With DD-r2SCANH, we obtain for rhombohedral LiLuS₂ in R3̄m ((0001) biaxial strain, ε = -3%) a calculated smallest direct gap of 4.524 eV.

Calculations on Li3POSe3 in Cm with DFT (PBEsol) yield a calculated smallest direct gap of 2.386 eV.

With HSE06 hybrid DFT, we obtain for orthorhombic magnesium indium oxide in Cmce a calculated smallest direct gap of 2.263 eV and a hole mass (harmonic mean over directions) of 0.856 m_e.

Calculations on monoclinic SbIn₃O₆ in P2₁/m with HSE06 hybrid DFT yield a calculated smallest direct gap of 2.023 eV.

With DD-PBE0, we obtain for InAl11O17 in P63/mmc (-1% biaxial strain in the (10-10) plane) a calculated smallest direct gap of 6.056 eV.

With optB88-vdW, we obtain for tetragonal HgMg₄S₅ in I4̄ a calculated smallest direct gap of 2.476 eV.

Calculations on MgZn3STe3 in Amm2 (-1% uniaxial strain along [100]) with BLYP yield a calculated smallest direct gap of 0.528 eV.

Calculations on rhombohedral Ag₃CuSe₂ in R32 ((112̄0) biaxial strain, ε = -0.5%) with HSE06 hybrid DFT yield a calculated smallest direct gap of 0.767 eV, an energy relative to the unstrained cell of 0.298 meV/atom and a mean in-plane stress, positive in tension of -0.436 GPa.

With DFT (PBEsol), we obtain for tetragonal Mg₂SnSiAs₄ in I4̄ a calculated smallest direct gap of 1.024 eV.

Calculations on Ag2ZnSiSSe3 in Cm (+2.4% biaxial strain in the (001) plane) with GW (G0W0@r2SCAN) yield a calculated smallest direct gap of 1.810 eV.

Calculations on monoclinic CuNCO in P2₁/m with HSE06+D3 yield a calculated smallest direct gap of 4.582 eV.

With DFT-LDA, we obtain for tetragonal Sn₃Pb₃Se₅Te in P4mm (remark: doubtful: the cells may differ in a second way, such as a distortion that only some of them made, so their differences needn't come from the stated change) a calculated smallest direct gap of 0.409 eV.

Calculations on orthorhombic GaSc₂N₃ in Cmcm (44% unlike-species pairs, Cmcm ordering) with r2SCAN meta-GGA yield a calculated smallest direct gap of 1.807 eV.

With evGW0@PBEsol, we obtain for cubic Cs₂InBiBr₆ in Fm3̄m a calculated smallest direct gap of 1.607 eV.

Calculations on monoclinic TiSeS₄ in P2/m with rev-vdW-DF2 yield a calculated smallest direct gap of 0.578 eV.

With r2SCAN+rVV10, we obtain for monoclinic GeSe₃ in P2₁/m (remark: doubtful: the gap is so narrow that the bands may be crossed or inverted) a calculated smallest direct gap of 0.243 eV.

Calculations on wolframite-type magnesium tungstate with HSE06 hybrid DFT yield a calculated smallest direct gap of 4.976 eV. Experiment gives it an optical gap of 4.17 eV (at an unstated temperature, by ultraviolet–visible spectroscopy, on a sample made by solid-state reaction).

Calculations on orthorhombic ZnHg₂Te₃ in Cmc2₁ (in the CdHg₂Te₃ lattice) with r2SCANh yield a calculated smallest direct gap of 0.459 eV.

Calculations on monoclinic SnGe₂SSe₅ in Cm ((001) biaxial strain, ε = +0.8%) with AK13 yield a calculated smallest direct gap of 1.294 eV.

With HSE06 hybrid DFT, we obtain for Cd3HgZn4Te8 in R3m a calculated smallest direct gap of 1.203 eV.

Calculations on BaAgN in C2/c (-1.2% uniaxial strain along [010]) with HSE06 hybrid DFT yield a calculated smallest direct gap of 1.167 eV.

Calculations on rhombohedral Al₈As₇Sb in R3 with HSE06 hybrid DFT yield a calculated smallest direct gap of 0.723 eV and a median energy of the optical transitions of 3.899 eV.

With r2SCANh, we obtain for monoclinic PbRuO₃ in P2₁/m a calculated smallest direct gap of 1.224 eV.

Calculations on rhombohedral SnCd₄Te₅ in R3m with HSE06 hybrid DFT yield a calculated smallest direct gap of 1.541 eV.

With GW (G0W0@PBEsol), we obtain for orthorhombic SnSi₆C₇ in Imm2 a calculated smallest direct gap of 1.604 eV.

With TPSS, we obtain for thortveitite-type indium disilicate a calculated smallest direct gap of 2.942 eV.

With HSE06+D3, we obtain for triclinic C₂₆H₃₄N₄ in P1̄ (2 GPa) a calculated smallest direct gap of 2.245 eV and a hole mass (harmonic mean over directions) of 1.265 m_e.

With GW (G0W0@HSE06), we obtain for Ge2Se5 in C2/m a calculated smallest direct gap of 1.762 eV.

Calculations on orthorhombic Zn₄SSe₂Te in Pmm2 (4 GPa) with HSE06 hybrid DFT yield a calculated smallest direct gap of 1.977 eV.

With B1WC, we obtain for orthorhombic SnSiN₂ in Ima2 (10 GPa) a calculated smallest direct gap of 2.044 eV.

With CAM-B3LYP, we obtain for monoclinic ZrPt₂S₆ in C2/m (-0.5% strain applied along the [010] axis) a calculated smallest direct gap of 4.780 eV.

With HSE06 hybrid DFT, we obtain for delafossite AgScO₂ a calculated smallest direct gap of 4.164 eV.